Computed values

crystal  space group  system  method  result  experiment
Cu3Ga2Al  P4/mmm  -  DFT (r2SCAN)  E_form -0.04 eV/atom  -
Li2NaP2Y  P-3m1  -  DFT (r2SCAN)  CBM effective mass 0.46 m_e  -
H2TeTi  Cm  -  DFT (r2SCAN)  mean atomic volume 12.2 A^3/atom  -
InRu2Ta  Fm-3m  -  DFT-PBEsol  mean atomic volume 15.6 A^3/atom  -
Ba2CuSr2  P4/mmm  -  AM05  E_form 0.16 eV/atom  -
chalcopyrite AlCuSe2  -  -  DFT (LDA)  mean atomic volume 20.9 A^3/atom  volume 21.54 Å³/atom (diffraction)
InNi2PdSb  P3m1  at p = 5 GPa  mBEEF  DOS within ~0.2 eV of EF 0.470 states/eV per atom  -
B2PAs  I-42d  +1.6% biaxial strain in the (100) plane, other dimensions held  DFT-PBEsol  total energy per atom referenced to zero strain 7.417 meV/atom; average in-plane normal stress (+ tensile, − compressive) 5.812 GPa  -